Calculated properties

We ran GGA-PBEsol on trigonal TiSi₂C₃ in P3m1 ((0001) in-plane biaxial strain of -3%) and found that its reciprocal of the direction-averaged inverse hole effective mass is 0.836 mₑ, its strain energy per atom is 30.04 meV per atom and its mean in-plane stress (negative in compression) is -15.15 GPa.
We ran PBE+U on trigonal In₃V₅O₁₄ in P31m and found that its magnetic moment is 0.00 μB per atom.
When Ga5AlP3As3 in Pm (+3.6% biaxial strain in the (010) plane) is calculated with GGA-PBE, the theoretical minimum direct energy gap is 0.299 eV.
When HfCo3B2 (P6/mmm) is measured, the volume is 10.27 Å³/atom (diffraction). When HfCo3B2 in P6/mmm is calculated with revPBE, the cell volume per atom is 10.4 Å3/atom.
When orthorhombic LaHfNO₂ in I2₁2₁2₁ is calculated with r²SCAN, the average electron effective mass is 0.66 mₑ.
When hexagonal AlBNAs in P6̄m2 ((0001) in-plane biaxial strain of +1%) is calculated with HSE06@PBE, the theoretical minimum direct energy gap is 1.350 eV.
We ran HSE06 on a sheet of SnSb₂Te₄ and found that its electron affinity (EA) is 4.29 eV.
We ran GGA-PBE on a sheet of ordered SnS₀.₅Se₀.₅ (at the lattice parameters of Ge₂SSe) and found that its VBM depth below vacuum is 4.28 eV.
When Pb2SiN4 in Imma is calculated with GGA-PBE (remark: doubtful), the density of electronic states g(E) within roughly 0.4 eV on either side of the Fermi level is 0.100 states/eV per atom.
When tetragonal ordered Zr₀.₇₅Ti₀.₂₅N in P4/mmm is calculated with GGA-PBE, the density of electronic states g(E) within roughly 0.2 eV on either side of the Fermi level is 0.383 states/eV per atom.
We ran GGA-PBE on orthorhombic ordered SrHf₀.₅Ti₀.₅O₃ in Amm2 ((010) in-plane biaxial strain of -2.4%) and found that its average electron effective mass is 1.36 mₑ.
When trigonal CdO in P3₂21 (at the lattice parameters of HgO) is calculated with PBE+D3(BJ), the mean distance to the closest neighbouring atom is 2.340 Å and the average Cd-site bond length (2 nearest neighbors) is 2.340 Å.
We ran GGA-PBEsol on tetragonal ordered Ge₀.₂₅Sn₀.₇₅O in P4mm (remark: doubtful: it includes the strain energy of another functional's geometry) and found that its heat of formation is -1.22 eV/atom.
When tetragonal KVO₂S in P4mm is calculated with GGA-PBE, the theoretical minimum direct energy gap is 0.825 eV.
Experiment gives unstrained TiO2 (rutile, P42/mnm) a highest zone-centre phonon of 826 cm⁻¹ (Raman). We ran GFN1-xTB (tight binding) on TiO2-II in Pbcn (-0.8% uniaxial strain along [001]) (remark: without LO-TO splitting) and found that its maximum zone-center phonon frequency (no LO-TO splitting) is 708 cm^-1.
When LiBiI4 in Imma (+0.5% biaxial strain in the (001) plane) is calculated with PBE+D3(BJ) (remark: doubtful), the reciprocal of the direction-averaged inverse hole effective mass is 0.799 mₑ.
When Nb2WMo2 in C2/m (-1.2% uniaxial strain along [010]) is calculated with PW91, the density of electronic states g(E) within roughly 0.2 eV on either side of the Fermi level is 0.540 states/eV per atom.
We ran GGA-PBE on K6ZnS4 in P63mc (+0.75% uniaxial strain along [11-20]) and found that its average electron effective mass is 0.35 mₑ.
We ran PBE+D3(BJ) on trigonal MoReS₃Se in P3m1 and found that its cell volume per atom is 17.7 Å3/atom.
When a sheet of GaTe (+1.6% biaxial strain in its plane) is calculated with GGA-PBE, the min. optical phonon freq. at Γ (imag. as negative) is 43.18 cm^-1.
When MgTiOs2C4 in P4mm is calculated with LDA, the density of electronic states g(E) within roughly 0.2 eV on either side of the Fermi level is 0.486 states/eV per atom.
We ran GGA-PBEsol on tetragonal Cs₆CuZnCl₁₀ in I4̄2m and found that its heat of formation is -1.67 eV/atom.
We ran PET-OMat-S (machine-learned potential) on Mo2RuN3 in P-6m2 (remark: without LO-TO splitting) and found that its maximum zone-center phonon frequency (no LO-TO splitting) is 604 cm^-1.
We ran MACE-MPA-0+D3(BJ) (machine-learned potential) on rhombohedral GaLuO₃ in R3c and found that its cell volume per atom is 11.3 Å3/atom.